Calculated properties

crystal  symmetry  system  functional  remark  result  lab value
hexagonal NiZr2As2  P6_3/mmc  -  DFT (LDA)  -  atomic volume 16.8 Å^3/atom  -
orthorhombic SnGaInZnN4  Aem2  100% unlike-species pairs, Cm ordering  AM05  -  orientationally averaged effective hole mass (harmonic average) 0.148 m0  -
MnNiSi  P63/mmc  -  r2SCAN-L  -  DOS within ~0.2 eV of EF 0.503 states/eV per atom; spin polarization near EF 5.10 %; maximum site-projected spin moment 2.594 Bohr magnetons  -
rhombohedral CdSiBr6  R-3  -  MS2  -  E_f -0.68 eV per atom  -
tetragonal Y2Mg  I4/mmm  biaxially strained by +2.25% in the (100) plane  DFT-HSE06  -  atomic volume 30.7 Å^3/atom  -
trigonal Zr3S2Se2Te2  P3m1  26% unlike-species pairs, P3m1 ordering  rev-vdW-DF2  -  atomic volume 26.5 Å^3/atom  -
Sc2InGaO6  R3  +1.5% uniaxial strain along [11-20]  DFT-PBEsol  -  atomic volume 11.5 Å^3/atom  -
tetragonal Zn5Hg2S7  I-4m2  -  DFT-PBEsol  -  electron band mass 0.13 m0  -
C7H5Br2NO2  P-1  -1% uniaxial strain along [001]  rVV10  -  atomic volume 12.0 Å^3/atom  unstrained C7H5Br2NO2 (P-1): volume = 12.35 Å³/atom (293 K, diffraction)
trigonal ordered Mg2Sn0.5Si0.5O4  P3m1  -  rSCAN  doubtful: it includes the strain energy of another functional's geometry  E_f -2.64 eV per atom  -
orthorhombic ZnCo3Y4  Pmm2  biaxially strained by +1% in the (010) plane  DFT-r2SCAN  doubtful: it relaxed to a cell whose proportions differ from the given one's by over 8%  computed bandgap 0.00 eV  -
orthorhombic Zn3AuSr4  Pmm2  biaxially strained by -2% in the (001) plane  DFT-HSE06  doubtful  strain energy 3.134 meV/atom  -